alpha-PtO2 (P-3m1) by PET-MAD-S 1.6+D3(BJ) (machine-learned potential) -> volume 11.5 Å³ per atom
SiO2 (C2/c), uniaxially strained by +1.5% along [001] by BKS (force field) (remark: doubtful: it relaxed to a cell whose proportions differ from the given one's by over 8%) -> volume 13.4 Å³ per atom; vs lab value: unstrained SiO2 (C2/c): volume 17.22 Å³/atom (diffraction)
bcc Ca by DFT (PBE) -> volume 42.1 Å³ per atom; vs lab value: Ca (Fm-3m): volume 43.63 Å³/atom (299 K, diffraction)
MgZnO2 (Pmn21), +2% uniaxial strain along [010] by PBE+D3(BJ) -> volume 12.5 Å³ per atom
2H-TaSe2 (P63/mmc) by PBE+D3(BJ) -> volume 21.5 Å³ per atom; vs lab value: volume 21.58 Å³/atom (diffraction)
V6FeNi (Pm-3) by DFT (PBEsol) -> volume 12.1 Å³ per atom
hcp Mg (P63/mmc), -1.6% biaxial strain in the (11-20) plane by vdW-DF-cx -> volume 22.4 Å³ per atom; vs lab value: unstrained Mg (P63/mmc): volume 23.79 Å³/atom (diffraction)
Ti5SiN8 (R-3m) by DFT (PBE) -> volume 10.6 Å³ per atom